Calculated properties

Within HSE06, a (11$\bar{2}$0)-oriented surface of 3R-LaCuO$_2$ (film thickness 7.6 Å) is found to have an electron affinity of 1.30 eV.
Within r2SCAN+D3(BJ)-ATM, a (10$\bar{1}$0)-oriented surface of NaBaP (space group #189) (film thickness 13.6 Å) is found to have an electron affinity of 1.49 eV.
The (11-20) surface of Cd3SSe2 (space group P-3m1) (7.9 Å film) was studied in PBEsol, where its electron affinity equals 4.76 eV.
Within PBE, a (110)-oriented surface of cubic InP (space group #216) (film thickness 16.8 Å) is found to have an electron affinity of 4.29 eV. As measured, it has an electron affinity of 4.38 eV (single crystal, (110) face, photoelectric threshold minus gap).
Within r2SCAN+rVV10, a sheet of InGa2Se2S (space group Cm) (1 layer) is found to have an electron affinity of 3.86 eV.
A (11$\bar{2}$0)-oriented surface of MgCdSSe (space group #156) (film thickness 6.3 Å) was studied in r2SCAN, where its electron affinity equals 3.46 eV.
An atomically thin sheet of α-SnSe (space group #62) (3-layer) was studied in rev-vdW-DF2, where its electron affinity equals 3.79 eV. In experiments on SnSe (orthorhombic (GeS-type, Pnma)), the electron affinity is 4.03 eV ((100) face, photoemission plus optical absorption).
Within HSEsol, a (110)-oriented surface of fluorite-type BaCl$_2$ (film thickness 12.9 Å) is found to have an electron affinity of 1.20 eV.
The (11-20) surface of K5Cl3Br2 (space group R-3m) (4.5 Å film) was studied in PBEsol, where its electron affinity equals 1.51 eV.
Within r2SCAN+D3(BJ)-ATM, a (110)-oriented surface of K$_2$NaAlF$_6$ (space group #225) (film thickness 8.6 Å) is found to have an electron affinity of 1.59 eV.
A (001) film of ScN (about 11 Å thick, with In for the outermost Sc) was studied in PBEsol, where its electron affinity equals 3.93 eV.
Within PBEsol, a thin (10$\bar{1}$0)-oriented layer of ZnO (about 11 Å thick, with magnesium in place of the outermost zinc) is found to have an electron affinity of 3.96 eV.